{"formula": "AuAgPd2In2", "sg": "P3m1, #156", "case": "+3% biaxial strain in the (0001) plane, other dimensions held", "xc": "PET-OMat-S (machine-learned potential)", "elastic strain energy [meV/atom]": 23.23, "mean biaxial stress (tension positive) [GPa]": 6.311}
{"formula": "HfZrNi2Au2Al2", "sg": "P3m1, #156", "xc": "DFT-PBEsol", "reflectance (589 nm) [%]": 46.06, "n at 589 nm": 3.658, "extinction coefficient k at 589 nm": 2.331, "n at 193 nm": 1.609, "extinction coefficient k at 193 nm": 2.156}
{"formula": "Zr3Sn2S3Se7", "sg": "P3m1, #156", "xc": "DFT (LDA)", "theoretical Eg^dir [eV]": 0.917}
{"formula": "HgBr2", "sg": "Cmc21", "case": "at 4.5 GPa", "measured": "HgBr2 (Cmc21): a = 4.628, b = 6.802, c = 12.476 Å (on the paper's own axes)", "xc": "r2SCAN+D3(BJ)", "remark": "doubtful", "b-axis length [Å]": 6.796, "volume change [%]": -19.31}
{"formula": "CoAg", "sg": "P3m1, #156", "xc": "PBEsol+DMFT", "largest screened d-shell local moment in the paramagnetic phase [Bohr magnetons]": 1.072, "largest instantaneous d-shell magnetic moment [Bohr magnetons]": 1.705, "quasiparticle mass enhancement": 2.795}
{"formula": "Mo2ZrVSe8", "sg": "Pmm2", "xc": "r2SCAN+D3(BJ)", "theoretical energy gap [eV]": 0.00}
{"formula": "tin(IV) sulfide (SnS2)", "sg": "P21/c, #14", "measured": "SnS2 (CdI2 type, P-3m1): smallest direct gap 2.88 eV (single crystal, forbidden direct transitions, optical absorption)", "xc": "SOGGA", "theoretical Eg^dir [eV]": 1.976}
{"formula": "Nb3WSeTe7", "sg": "R3m, #160", "xc": "r2SCAN+rVV10", "formation enthalpy [eV per atom]": -0.44}
{"formula": "CdLaAu2Zn2", "sg": "P-3m1", "case": "+0.75% uniaxial strain along [11-20]", "xc": "SevenNet-0 (machine-learned potential)", "elastic strain energy [meV/atom]": 0.195, "uniaxial stress (tension positive) [GPa]": 0.400}
{"formula": "ferrous oxide (FeO)", "sg": "P63/mmc, #194", "xc": "DFT-PBEsol", "DOS near EF (about ±0.2 eV) [states/eV per atom]": 0.514, "Fermi-surface average of vF [10⁵ m/s]": 2.171, "degree of spin polarisation around EF [%]": -95.18}
{"formula": "tetragonal spinel ZnV2O4", "case": "+3% biaxial strain in the (100) plane", "xc": "DFT-HSE06", "magnetic moment per atom [Bohr magnetons per atom]": 0.00}
{"formula": "Fe3GeO4", "sg": "I-42m, #121", "xc": "DFT-PBEsol", "remark": "not the ground state", "DOS near EF (about ±0.2 eV) [states/eV per atom]": 0.703, "degree of spin polarisation around EF [%]": -99.54, "maximum site-projected spin moment [Bohr magnetons]": 3.389}
{"formula": "Ti5VRhNi", "sg": "Pmm2, #25", "xc": "DFT-r2SCAN", "DOS near EF (about ±0.2 eV) [states/eV per atom]": 1.115}
{"formula": "Ti3WC2N2", "sg": "R-3m", "xc": "DFT-r2SCAN", "formation enthalpy [eV per atom]": -1.26}
{"formula": "SrVF6", "sg": "R-3m, #166", "case": "spins alternating (10-10) planes", "xc": "DFT-r2SCAN", "maximum site-projected spin moment [Bohr magnetons]": 0.960}
{"formula": "RuCuAl", "sg": "Imma, #74", "case": "+0.5% uniaxial strain along [001]", "xc": "DFT-r2SCAN", "cell volume per atom [Å^3/atom]": 12.9}
{"formula": "CoAuInSb", "sg": "P-1", "xc": "DFT-PBEsol", "formation enthalpy [eV per atom]": -0.05}
{"formula": "Cu2CrS4", "sg": "I-42m, #121", "xc": "rev-vdW-DF2", "formation enthalpy [eV per atom]": -0.48}
{"formula": "Zr2RuSi2", "sg": "Immm, #71", "xc": "vdW-DF", "DOS near EF (about ±0.2 eV) [states/eV per atom]": 0.585}
{"formula": "BaPd2Cd", "sg": "Pmmn", "xc": "AM05", "DOS near EF (about ±0.2 eV) [states/eV per atom]": 0.403}
{"formula": "Ca2VCrF10", "sg": "P-1", "case": "at 6 GPa", "xc": "DFT-r2SCAN", "magnetic moment per atom [Bohr magnetons per atom]": 0.36}
{"formula": "MnFe6Ge6", "sg": "P6/mmm, #191", "case": "+1% uniaxial strain along [11-20]", "xc": "DFT-r2SCAN", "average lateral strain [%]": -0.212}
{"formula": "Zr3Ti3CoSeS", "sg": "P-6, #174", "xc": "r2SCAN+rVV10", "DOS near EF (about ±0.2 eV) [states/eV per atom]": 0.629}
{"formula": "AlGaSSe2", "sg": "P1, #1", "xc": "DFT-HSE06", "volumetric mass density [g cm⁻³]": 3.456, "mean nearest-neighbour (NN) spacing [Å]": 2.295, "unit-cell edge length a [Å]": 6.974, "b-axis length [Å]": 7.003, "lattice parameter c [Å]": 11.28}